We ran LDA on CaPb (P4/mmm) and found that its volume is 27.2 Å³ per atom. When HfO6Zr2 (C2, No. 5) is calculated with PW91, the mean electron effective mass is 0.64 electron masses. Experiment gives Al (Fm-3m) a volume of 16.41 Å³/atom (diffraction). We ran PBE+D3(BJ) on dhcp aluminium and found that its volume is 15.9 Å³ per atom. We ran LDA on CdHg3MgSe5 (Imm2, No. 44) and found that its calculated band gap is 0.00 eV. When Ba2IrLaO6 (Fm-3m, No. 225) is calculated with LAK, the net magnetic moment is 0.20 μB per atom. We ran GFN1-xTB (tight binding) on HgPb4SeTe4 (R3m, No. 160) and found that its elastic constant C44 is 83.88 GPa, its Poisson's ratio (Hill average) is 0.302, its longitudinal speed of sound in a polycrystal is 3.904 km/s, its transverse speed of sound in a polycrystal is 2.080 km/s and its elastic Debye temperature is 225.9 K. We ran HSEsol on copper indium oxide (R3m, No. 160) (on the lattice of CuGaO2) and found that its calculated band gap is 0.00 eV. We ran AM05 on In4NPAs2 (P1) (P1 order with 58% unlike pairs) and found that its energy relative to the Cm order with 46% unlike pairs is -9.079 meV/atom. When InSn (P6_3/mmc, No. 194) (+0.5% biaxial strain in the (11-20) plane) is calculated with MACE-MPA-0 (machine-learned potential), the energy relative to the unstrained cell is 0.068 meV/atom and the mean in-plane stress, positive in tension is 0.069 GPa. When Hf2Zr2C3N (R-3m) (-3.6% biaxial strain in the (0001) plane, other dimensions held) is calculated with PBEsol, the mean distance to the nearest neighbour is 2.228 Å, the shortest distance from C to its first shell of neighbours is 2.199 Å and the longest distance from C to its first shell of neighbours is 2.299 Å. When Ga2BiI (P3m1) is calculated with rVV10, the density is 5.365 g/cm³, the mean distance to the nearest neighbour is 2.816 Å, the lattice constant a is 4.385 Å, the lattice constant c is 35.34 Å and the mean distance from the Bi site to its 3 nearest neighbours is 2.771 Å. We ran PET-OMat-S (machine-learned potential) on B2 MnNi (Pm-3m, No. 221) (+2% biaxial strain in the (001) plane) and found that its lowest optical phonon at the zone centre (negative if imaginary) is 232.9 cm⁻¹. When BCCo4 (I422, No. 97) (spins ferromagnetic) is calculated with LDA (VWN), the net magnetic moment is 0.53 μB per atom. When Fe3NiB2 (Fmm2) (+2% biaxial strain in the (001) plane) is calculated with WC, the density of states within about 0.2 eV of the Fermi level is 0.814 states/eV per atom, the spin polarisation near the Fermi level is -21.79 % and the largest spin moment on one atom is 1.915 μB. When CoMoNiSi6 (I4mm, No. 107) is calculated with SevenNet-l3i5 (machine-learned potential), the volume is 14.0 Å³ per atom. We ran MACE-MPA-0 (machine-learned potential) on SiO2 (P6222) (+1.6% biaxial strain in the (11-20) plane, other dimensions held) and found that its energy relative to the unstrained cell is 7.036 meV/atom and its mean in-plane stress, positive in tension is 4.908 GPa. We ran PBE on CIn2N (P4/mmm, No. 123) (remark: without LO-TO splitting) and found that its highest zone-center phonon frequency is 451 cm⁻¹. We ran PBE+D3(BJ) on PbSiP2 (R3m) and found that its lowest optical phonon at the zone centre (negative if imaginary) is 61.04 cm⁻¹. When GeS6SiW (P2, No. 3) is calculated with PBE, the density is 2.668 g/cm³, the mean distance to the nearest neighbour is 2.182 Å, the lattice constant a is 6.249 Å, the lattice constant b is 7.356 Å, the lattice constant c is 7.001 Å and the β of the conventional cell is 112.7 °. When ordered Hf0.25Ti0.75O2 (P-4m2, No. 115) is calculated with GW (G0W0@PBEsol), the calculated band gap is 3.74 eV. When WTiSe2Te2 (P-6m2) is calculated with LDA, the density of states within about 0.2 eV of the Fermi level is 0.469 states/eV per atom. When zinc germanium dinitride (R3m, No. 160) is calculated with PET-MAD-S 1.6+D3(BJ) (machine-learned potential), the formation energy is -0.23 eV per atom. We ran EAM (force field) on Fe2CoPd (P4/mmm) (-3% biaxial strain in the (001) plane) and found that its energy relative to the unstrained cell is 3.557 meV/atom and its mean in-plane stress, positive in tension is -1.743 GPa. We ran PBE on GeHfO8TiZr (I-4, No. 82) (+2% biaxial strain in the (001) plane) and found that its strain normal to the (001) plane is -1.552 %. We ran PBE on Fe2PrSe4 (Cccm, No. 66) and found that its formation energy is -1.03 eV per atom. We ran PBEsol on BrF6K2Te (Fm-3m, No. 225) and found that its volume is 23.4 Å³ per atom. We ran PBE+rVV10L on SnSi3Ge4 (P-43m) and found that its formation energy is 0.07 eV per atom. We ran PW91 on C15 CaIr2 (Fd-3m) and found that its density of states within about 0.2 eV of the Fermi level is 0.988 states/eV per atom. We ran revPBE on Heusler MnNi2Sn (Fm-3m, No. 225) and found that its density of states within about 0.2 eV of the Fermi level is 0.645 states/eV per atom, its mean Fermi velocity is 4.511 10⁵ m/s, its spin polarisation near the Fermi level is -27.28 % and its largest spin moment on one atom is 3.407 μB. We ran PBE0@PBE on AgInSSe (I2_12_12_1, No. 24) and found that its calculated smallest direct gap is 1.844 eV. We ran PBE on Al2CoPt (P4/mmm, No. 123) and found that its net magnetic moment is 0.19 μB per atom. When Cd2Hg5S7 (R3m) is calculated with Stillinger-Weber (force field), the volume is 25.0 Å³ per atom.